When HfSnS2Se2 [P3m1, #156] is calculated with HSE06@PBE, the calculated smallest direct gap is 2.050 eV.
We ran vdW-DF-cx on SrRuO3 [I4/mcm] (-2.4% biaxial strain in the (001) plane) and found that its density of states within about 0.2 eV of the Fermi level is 0.637 states/eV per atom, its spin polarisation near the Fermi level is -9.77 % and its largest spin moment on one atom is 0.929 μB. Experiment gives unstrained SrRuO3 (perovskite, Pnma) an ordered moment of 1.4 μB (for Ru, neutron diffraction).
We ran DFT (PBE) on RbO4I [F-43m, #216] (under 1.5 GPa pressure) and found that its volume is 23.2 Å³ per atom. As measured, RbO4I (I41/a) at ambient pressure has a volume of 19.04 Å³/atom (diffraction).
We ran GFN1-xTB (tight binding) on SnSi3CGe3 [Pmm2, #25] and found that its transverse speed of sound in a polycrystal is 2.935 km/s and its elastic Debye temperature is 359.4 K.
When NiCoC2O6 [R-3] is calculated with DFT (LDA), the volume is 8.5 Å³ per atom.
We ran PBE+D3(BJ) on MoSTe [R3m, #160] and found that its lattice constant a is 3.322 Å, its lattice constant c is 19.08 Å, its density is 6.982 g/cm³, its mean distance to the nearest neighbour is 2.514 Å, its shortest distance from Mo to its first shell of neighbours is 2.418 Å and its longest distance from Mo to its first shell of neighbours is 2.707 Å.
When Mn3CuAu2Sn2 [Amm2, #38] (+1% uniaxial deformation along [100]) is calculated with DFT (PBE), the net magnetic moment is 1.29 μB per atom.
When Ti3VO8 [C222, #21] (-2% uniaxial deformation along [100]) is calculated with DFT (PBEsol), the largest spin moment on one atom is 0.841 μB, the energy relative to the unstrained cell is 2.321 meV/atom and the uniaxial stress, positive in tension is -3.231 GPa.
We ran AM05 on cubic ScN and found that its density of states within about 0.2 eV of the Fermi level is 0.029 states/eV per atom.
When GaAl2P2Sb [Imm2, #44] is calculated with GW (G₀W₀@PBE), the calculated band gap is 1.48 eV.
When Ba3Lu2S6 [I4/mmm, #139] is calculated with PET-OMAD-S (machine-learned potential), the lowest optical phonon at the zone centre (negative if imaginary) is 24.47 cm⁻¹.
We ran PBE+D3(BJ) on Zr2Se3S [Cm, #8] ((100) plane strained biaxially by +0.5%) and found that its volume is 23.8 Å³ per atom.
We ran DFT (PBE) on GaTaC2 [P63mc, #186] and found that its hole mass (harmonic mean over directions) is 0.937 m_e.
When Pd2TeSeS2 [Pc, #7] (+2.4% uniaxial deformation along [001]) is calculated with PET-MAD-S 1.6 (machine-learned potential), the volume is 23.5 Å³ per atom.
We ran GLLB-SC on TiO2 [P3221, #154] (+0.8% uniaxial deformation along [1-100]) (remark: doubtful) and found that its hole mass (harmonic mean over directions) is 2.453 m_e. In the lab, unstrained TiO2 (anatase, I41/amd) shows a hole mass of 0.8 m_e.
When Sc2PbSnO6 [R3, #146] is calculated with DFT (r2SCAN), the mean electron effective mass is 0.78 electron masses.
When BaSrTi2O6 [P4/mmm, #123] is calculated with DFT (LDA) (remark: doubtful), the hole mass (harmonic mean over directions) is 1.076 m_e.
When PtNi3GeSi3 [Pm, #6] is calculated with SevenNet-l3i5 (machine-learned potential) (remark: without LO-TO splitting), the highest zone-center phonon frequency is 387 cm⁻¹.
When diamond (C) (-2% uniaxial deformation along [001]) is calculated with LCBOP (force field), the energy relative to the unstrained cell is 7.478 meV/atom and the uniaxial stress, positive in tension is -21.04 GPa.
We ran DFT (r2SCAN) on a 2D form of GaTe and found that its electron affinity is 3.70 eV.
We ran MACE-MPA-0 (machine-learned potential) on Cu4ICl3 [P-43m, #215] (-3% (111) biaxial strain, out-of-plane dimension fixed) (remark: without LO-TO splitting) and found that its highest zone-center phonon frequency is 222 cm⁻¹.
We ran GFN1-xTB (tight binding) on Ga2Al2As3Bi [Pm, #6] and found that its volume is 26.4 Å³ per atom.
We ran PET-OMAD-S (machine-learned potential) on Hf3TiAl2C2 [P-3m1] (+1.5% biaxial strain in the (0001) plane, other dimensions held) and found that its energy relative to the unstrained cell is 6.862 meV/atom and its mean in-plane stress, positive in tension is 4.555 GPa.
We ran hybrid DFT (HSE06) on GaB2As2P [Amm2, #38] and found that its calculated smallest direct gap is 0.850 eV.